With r²SCAN, we obtain for MgCN2 [R3m] a calculated band gap of 4.20 eV.

With r²SCAN+rVV10, we obtain for CuHgIS [Pna2₁, #33] an energy of formation of -0.27 eV per atom.

Calculations on lithium nitride hydride [I4₁/a, #88] with HSE06 yield a calculated band gap of 2.99 eV.

With r²SCAN, we obtain for LaP [P63/mmc] an energy of formation of -1.60 eV per atom. When LaP (NaCl type, Fm-3m) is measured, the formation enthalpy is -72.2 kcal/mol.

With r²SCAN+rVV10, we obtain for I₃RbY [P6₃/m, #176] an energy of formation of -1.53 eV per atom.

With at 0 K, r²SCAN, we obtain for F₁₂LuNa₃Sb₂ [Pc, #7] a largest clamped Pockels coefficient r of 4.14 pm/V, a largest clamped n³r over the permittivity along the field of 1.00 pm/V and a clamped n³r in the best direction of 17.1 pm/V.

With PBEsol, Reuss's bound at 300 K, we obtain for Be₂C₇Mo₆ [R3m, #160] a Reuss bulk modulus at 300 K by PBEsol of 330.6 GPa.

Calculations on half-Heusler lithium zinc antimonide with r²SCAN yield a rise of pressure for each kelvin at fixed volume and 300 K by r2SCAN of 2.48 MPa/K and an absolute value of the mean linear thermal expansion at 300 K by r2SCAN of 18.0 10⁻⁶/K.

Calculations on BaZn [Pm3̄m, #221] with r²SCAN+rVV10 yield an energy of formation of -0.15 eV per atom.

With DD-r²SCANH with spin-orbit coupling, we obtain for Ba₃I₈Tl₂ [P1, #1] an excess of the least direct gap over the band gap by DD-r2SCANH of 0.07 eV.

Calculations on La₄O₄Se₃ [Amm2, #38] with r²SCAN yield a largest longitudinal piezoelectric stress coefficient of 1.22 C/m² and a largest coupling k² of a plate's longitudinal thickness vibration of 5.3 %.

Calculations on BiCs₂H [Cmcm, #63] with r²SCAN yield a net moment of 0.00 μB per atom.

Calculations on Ge₂O₄Sr₃Te₃ [R3m, #160] with r²SCAN+rVV10 yield a net moment of 0.00 μB per atom.

Calculations on Rb4Au7Sn2 [R-3m] with r²SCAN yield an energy of formation of -0.39 eV per atom.

With r²SCAN, we obtain for AgBaSn₃ [I4mm, #107] a phonon-limited resistivity at 300 K along the best direction in r2SCAN of 14.77 μΩ cm, a ratio of the highest to the lowest resistivity by direction in r2SCAN of 7.07, a phonon-limited resistivity at 77 K by Ziman's formula in r2SCAN of 4.52 μΩ cm, a rise of the phonon-limited resistivity with temperature at 300 K in r2SCAN of 0.342 % per K, a Drude lifetime of the electrons at 300 K in r2SCAN of 11.2 fs and a plasma energy in r2SCAN of 4.59 eV.

With r²SCAN, we obtain for Ga₃GeZr₄ [Pmm2, #25] an energy of formation of -0.79 eV per atom.

With r²SCAN, we obtain for LiPt [P6̄m2, #187] a plasma energy in r2SCAN of 7.05 eV, a resistivity at 300 K of a square wire 8 nm wide in r2SCAN of 7.7 μΩ cm, a phonon-limited resistivity at 77 K by Ziman's formula in r2SCAN of 0.72 μΩ cm, a rise of the phonon-limited resistivity with temperature at 300 K in r2SCAN of 0.36 % per K, a Drude lifetime of the electrons at 300 K in r2SCAN of 23.0 fs and a ratio of the highest to the lowest resistivity by direction of 3.60.

Calculations on CaHMgP [P4/nmm, #129] with r²SCAN yield a volume of 17.5 Å³ per atom.

With r²SCAN, we obtain for BaCuS₃Sc [Cmcm, #63] a volume of 21.4 Å³ per atom.

With isotropic Eliashberg theory in r²SCAN, we obtain for Heusler InMgNi₂ a superconducting temperature by isotropic Eliashberg theory in r2SCAN of 0.0 K.

With PBEsol, at 300 K with vibrations, we obtain for titanium monoboride [Cmcm, #63] a volume at 300 K with vibrations by PBEsol of 10.49 Å³ per atom. As measured, TiB (Pnma) has a volume of 10.67 Å³/atom (diffraction).

With r²SCAN+rVV10, we obtain for CsLiO₃Sn₂ [R3̄c, #167] a volume of 21.8 Å³ per atom.

Calculations on AlBNa₂S₄ [P2/c, #13] with r²SCAN+rVV10 (remark: without LO-TO splitting) yield a top optical phonon of 714 cm⁻¹.

With r²SCAN+D4, we obtain for Br₂Sb [P4/nbm, #125] a net moment of 0.00 μB per atom.